Simulation summary

Task: estimate the HISS result for AlNi4 [#87].
Answer: calculated E_g 0.00 eV

Task: estimate the DFT (LDA) result for Zr5Ti3Cd4Au4 [Pm].
Answer: calculated E_g 0.00 eV

Q: What does B3PW91 give for BiI6InRb2 [#225]?
A: The calculated E_g is 1.24 eV.

Q: What does hybrid DFT (HSE06) give for an AgMoZr6(100) slab [#12] (4.7 Å film)?
A: The calculated E_g is 0.00 eV.

Task: estimate the DFT (LDA) result for Fe4Si2Y [#136].
Answer: calculated E_g 0.00 eV

Q: What does DFT (LDA) give for an Ag3BaY2(110) slab [#123] (5.2 Å film)?
A: The calculated E_g is 0.00 eV.

Task: estimate the DFT (r2SCAN) result for an As2In3P(10-10) slab [#164] (10.2 Å film).
Answer: calculated E_g 0.00 eV
As measured, bulk As2In3P (alloy, F-43m) has a band gap of 0.7 eV (0 K, transmission edge and photoluminescence).

Q: What does r²SCAN+D3(BJ) give for a sheet of Mo4Se7S [R3m] (2 layers)?
A: The calculated E_g is 1.25 eV.

Task: estimate the HISS result for the (001) surface of Ta5WMo6 [Immm] (6.8 Å film).
Answer: calculated E_g 0.00 eV

Task: estimate the DFT (LDA) result for an AlCa2Si(010) slab [#38] (11.1 Å film).
Answer: calculated E_g 0.00 eV

Task: estimate the mBEEF result for K3OBr [P4/mbm].
Answer: calculated E_g 1.52 eV

Q: What does DFT (r2SCAN) give for the (10-10) surface of HfSnS2 [R-3m] (10.0 Å film)?
A: The calculated E_g is 0.00 eV.